SCAN0 predicts that monoclinic C₆H₉N₃Se₂ (P2₁, No. 4) has a calculated band-gap energy of 2.95 eV.
DFT-LDA gives monoclinic CCl₃F₃Si (C2/m, No. 12) (pressure: 1 GPa) a calculated band-gap energy of 5.48 eV.
r2SCAN meta-GGA gives monoclinic ordered Hf₀.₂₅Zr₀.₇₅N (C2/m, No. 12) a calculated band-gap energy of 0.00 eV.
DD-RSH-CAM predicts that tetragonal GaGeNaO₄ (I4̄, No. 82) has a calculated band-gap energy of 7.50 eV.
M06-SX gives trigonal As₂KPb₂Rb (P3m1, No. 156) a calculated band-gap energy of 0.66 eV.
HSE06 hybrid DFT predicts that hexagonal CoHf₆Se₂ (P6̄2m, No. 189) (under uniaxial strain of +0.8% in the [11̄00] direction) has a calculated band-gap energy of 0.00 eV.
HSE06 hybrid DFT predicts that orthorhombic CdHg₃STe₃ (Pmm2, No. 25) has a calculated band-gap energy of 0.26 eV.
mBJ gives tetragonal BiO₄Y (I4₁/amd, No. 141) a calculated band-gap energy of 2.31 eV.
DFT (PBEsol) predicts that PuRu3B2 (P6/mmm) has a calculated band-gap energy of 0.00 eV.
PBEsol+DMFT predicts that tetragonal Ga₂VZn (I4̄m2, No. 119) (under uniaxial strain of +1.2% in the [001] direction) has a calculated band-gap energy of 0.00 eV.
HSE06@PBE gives InAlPAs (Cm) a calculated band-gap energy of 1.77 eV.
HSE06 hybrid DFT predicts that orthorhombic LiMoOP (Pmma, No. 51) ((100) plane strained biaxially by +2.4%, remaining dimensions unchanged) has a calculated band-gap energy of 0.00 eV.
HSE06 hybrid DFT gives Ag2InF5 (Cmcm) (+1% biaxial strain in the (010) plane, other dimensions held) a calculated band-gap energy of 2.98 eV.
GLLB-SC predicts that CaIrO3-type Al2O3 (Cmcm) (at 1.5 GPa) has a calculated band-gap energy of 8.02 eV. Experiment gives Al2O3 (R-3c) at ambient pressure a band gap of 9.0 eV.
LDA+SOC gives D022-type trinickel aluminide a calculated band-gap energy of 0.00 eV. Measurements on Ni3Al (Cu3Au type, Pm-3m) find a band gap of 0 eV (a metal, no gap).
DD-RSH-CAM predicts that HfO3 (Cmcm) has a calculated band-gap energy of 7.26 eV.